When ZrCu3S4 (space group P-43m) is calculated with r²SCAN (remark: doubtful: the average over energy may be far from the value at the Fermi level itself, and can even change the other way), the DOS near EF (about ±0.2 eV) is 1.031 states/eV per atom. When CsInO2 (cesium indium oxide) (space group R3m) is calculated with LDA, the calculated lowest direct bandgap is 2.114 eV. When B2NP (space group R3m) (+4.5% biaxial strain in the (10-10) plane, other dimensions held) is calculated with PBEsol, the ΔE vs. the undeformed cell is 59.12 meV per atom and the average in-plane stress (tensile positive) is 21.95 GPa. We ran PET-MAD-S 1.6 (machine-learned potential) on intermetallic Nb2Ru (space group I4/mmm) and found that its VRH shear modulus G is 72.33 GPa, its Young's modulus E in the Hill approximation is 191.1 GPa, its C11 is 280.1 GPa, its C12 is 149.0 GPa, its C13 is 123.9 GPa and its C33 is 254.8 GPa. When intermetallic HfCo2Au (space group P4/mmm) is calculated with r2SCAN+rVV10, the volume per atom is 14.0 Å3/atom. When Y2CN2O2 (space group P-3m1) is calculated with B3LYP, the calculated lowest direct bandgap is 5.559 eV. We ran HSE06 on intermetallic WMoIrCo (space group Pmmm) (remark: doubtful: a missing or small moment may come from starting with too little spin, or none) and found that its lowest optical phonon frequency at Γ (imaginary shown as negative) is 122.6 cm⁻¹. We ran HSE06 on TiSnTe4 (titanium tin telluride) (space group P3m1) (+1.5% biaxial strain in the (0001) plane, other dimensions held) and found that its calculated energy band gap is 0.00 eV. We ran rSCAN on In2AlP3 (indium aluminum phosphide) (space group C222_1) (remark: doubtful: it includes the strain energy of another functional's geometry) and found that its enthalpy of formation is -0.50 eV/atom. When Ca4NBiTe (space group Cmcm) is calculated with r²SCAN, the conduction-band effective mass is 0.31 m_e. When Mg2Cd3Se3Te2 (space group R3m) is calculated with PBEsol+D3(BJ), the calculated energy band gap is 0.42 eV. When intermetallic MgRuAl (space group Pmmm) is calculated with r2SCAN-L, the volume per atom is 18.2 Å3/atom. When intermetallic Ca2Pt3Rh (space group R-3m) is calculated with PBEsol, the enthalpy of formation is -0.82 eV/atom. When K2YBiS4 (potassium yttrium bismuth sulfide) (space group P2/m) (+1.5% uniaxial strain along [100]) is calculated with PBEsol, the ΔE vs. the undeformed cell is 1.312 meV per atom and the σ (uniaxial, tension positive) is 1.092 GPa. When MoNbS2Se2 (space group P-6m2) is calculated with r2SCAN+D3(BJ), the lowest optical phonon frequency at Γ (imaginary shown as negative) is 25.64 cm⁻¹. We ran TM on CoNi7 (space group Fm-3m) and found that its total magnetic moment per atom is 0.77 μB/atom. We ran HSE06 on K5RbTe2F2 (space group I4/mmm) and found that its calculated energy band gap is 3.26 eV. We ran mTASK on MgCdSSe (space group P3m1) (at 4 GPa) and found that its calculated energy band gap is 3.55 eV. When intermetallic Ti3Nb (space group Amm2) is calculated with r²SCAN, the enthalpy of formation is 0.06 eV/atom. When Cu2Sc2STe3 (space group C2) is calculated with r²SCAN, the volume per atom is 23.4 Å3/atom. We ran HISS+SOC on Hf4CN (space group Cmmm) and found that its calculated energy band gap is 0.00 eV. We ran PBEsol on Al7GaP3As4Sb (space group Pm) and found that its conduction-band effective mass is 0.30 m_e. We ran HSE06+D3(BJ) on HfVSe4 (hafnium vanadium selenide) (space group P2/m) and found that its lowest optical phonon frequency at Γ (imaginary shown as negative) is 93.34 cm⁻¹. When Ag2B (silver boride) (space group Fm-3m) is calculated with PBEsol+D3(BJ), the calculated energy band gap is 0.00 eV. When SrAlGaGe2O8 (space group P3) is calculated with HSE06, the calculated energy band gap is 5.26 eV. When Ca3SnF2 (space group Cmcm) is calculated with r²SCAN, the enthalpy of formation is -2.50 eV/atom. We ran AM05 on YAlF6 (yttrium aluminum fluoride) (space group Fm-3m) (remark: doubtful: it includes the strain energy of another functional's geometry) and found that its enthalpy of formation is -3.80 eV/atom. When rhombohedral tungsten(IV) sulfide is calculated with r2SCAN+D3(BJ) (remark: doubtful: two programs disagree under rev-vdW-DF2), the c-axis κ_lat at 300 K is 3.573 W/mK. When WS2 (P63/mmc) is measured, the thermal conductivity is 2.9 W/(m K) (along c, 295 K, frequency-domain thermoreflectance). We ran TPSS on AlB4N5 (space group Imm2) and found that its calculated energy band gap is 3.33 eV. When intermetallic InCu2Sn4 (space group R-3m) is calculated with r²SCAN, the lowest optical phonon frequency at Γ (imaginary shown as negative) is 53.04 cm⁻¹. When stannic sulfide (space group R-3m) is calculated with HSE06+D3(BJ), the lowest optical phonon frequency at Γ (imaginary shown as negative) is 27.92 cm⁻¹. We ran LDA on RbCdBiI6 (rubidium cadmium bismuth iodide) (space group P312) (at 3 GPa) and found that its calculated lowest direct bandgap is 2.329 eV.